fcc Co; GGA-PBE; elastic-constant Debye temperature TD: 502.0 K [experiment: Debye temperature = 410 K (cubic)]
4H-Ag (space group P63/mmc, hexagonal), P63/mmc before relaxation; EAM (force field); elastic-constant Debye temperature TD: 219.7 K [experiment: Ag (phase not stated): Debye temperature = 230 K (1 to 10 K, calorimetric, low-temperature limit)]
Cd3ZnS3Se (space group R3m); GGA-PBEsol; elastic-constant Debye temperature TD: 231.4 K
SnSe2 (space group I-42d, tetragonal); GGA-PBE; elastic-constant Debye temperature TD: 118.9 K [experiment: SnSe2 (1T, CdI2-type, P-3m1): Debye temperature = 180 K (powder, calorimetric, low-temperature heat capacity)]
GaAl5P3Sb3 (space group Cm, monoclinic); LDA (remark: doubtful); elastic-constant Debye temperature TD: 343.0 K
In3PAs2 (space group Imm2, orthorhombic); GGA-PBEsol (remark: doubtful); elastic-constant Debye temperature TD: 244.6 K
AgBiPCl (space group Pmn21, orthorhombic); PW91; elastic-constant Debye temperature TD: 172.0 K
ordered AuInSe0.5S1.5 (space group C2, monoclinic); GGA-PBEsol; elastic-constant Debye temperature TD: 167.4 K
AlN; GGA-PBEsol; elastic-constant Debye temperature TD: 917.3 K [experiment: Debye temperature = 1150 K (298 K)]
MoRuNi2 (space group Pmmm, orthorhombic); MACE-MPA-0 (machine-learned potential); elastic-constant Debye temperature TD: 445.9 K
KLaTi2O6 (space group Fm-3m, cubic); MACE-MPA-0 (machine-learned potential); elastic-constant Debye temperature TD: 657.2 K
In5P3AsSb (space group R3m); PET-OMAD-S (machine-learned potential); elastic-constant Debye temperature TD: 241.7 K
Mg4S3Te (space group P3m1); GGA-PBEsol; elastic-constant Debye temperature TD: 278.0 K
Si2CSn (space group Pmm2, orthorhombic); PET-OMat-S (machine-learned potential); elastic-constant Debye temperature TD: 324.1 K
CuAu-ordered In0.5Ga0.5P; r²SCAN; elastic-constant Debye temperature TD: 364.1 K
Ba2FeNbO6 (space group Fm-3m, cubic); MACE-MPA-0 (machine-learned potential); elastic-constant Debye temperature TD: 457.6 K